Calculations on CuPd2Ge (space group No. 225) (at the lattice parameters of Pd2CuSn) with HSE06 yield a density of electronic states g(E) within roughly 0.2 eV on either side of the Fermi level of 0.358 states/eV per atom and a Fermi-surface average of v_F of 9.398 10⁵ m/s.

With MACE-MPA-0 (machine-learned potential), we obtain for CdSrO2 (space group No. 123) a bulk modulus B_0 of 98 GPa.

Calculations on lithium monouranate (Li2UO4) (space group No. 139) with TASK yield a computed min. direct gap of 2.693 eV.

With rVV10, we obtain for C10H8BF2N2 (space group No. 2) a bulk modulus B_0 of 15 GPa.

Calculations on silver orthothiophosphate (Ag3PS4) (space group No. 121) (-2% biaxial strain parallel to (001)) with PBEsol+D3 yield a volume of 20 A^3/atom. In the lab, unstrained Ag3PS4 (Pmn21) shows a volume of 21.32 Å³/atom (diffraction).

Calculations on Ti2SiN (space group No. 166) (at the lattice parameters of Ti2GeN) with r2SCAN yield a density of electronic states g(E) within roughly 0.2 eV on either side of the Fermi level of 0.698 states/eV per atom and a Fermi-surface average of v_F of 3.956 10⁵ m/s.

Calculations on Rh2UGe2 (space group No. 69) with r2SCAN yield a heat of formation of -0.7 eV per atom.

Calculations on ordered WMn2Ge0.5Si0.5 (space group No. 123) with PBEsol yield a C33 of 482.7 GPa, a C44 of 102.3 GPa, an isotropic Poisson ratio (VRH) of 0.313, a speed of sound (longitudinal, polycrystalline) of 6.080 km/s, a transverse sound velocity v_t of the polycrystalline aggregate of 3.171 km/s and a Debye temperature Θ_D from the average sound velocity of 459.5 K.

With PET-MAD-S 1.6 (machine-learned potential), we obtain for Ga2Au2TiMg2 (space group No. 166) a lowest ω_opt(Γ) (< 0 if imaginary) of 69.41 cm⁻¹.

With r2SCAN, we obtain for Al4In2YGd (space group No. 123) a magnetic moment per atom of 0.9 Bohr magnetons per atom.

With MS2, we obtain for SrPd2SnP (space group I4mm) (+2.4% biaxial strain in the (001) plane, other dimensions held) a computed E_g of 0.0 eV.

Calculations on Al3CuLiNiZr3 (space group No. 190) (at 6 GPa) with r2SCAN yield a change in cell volume of -4.601 %.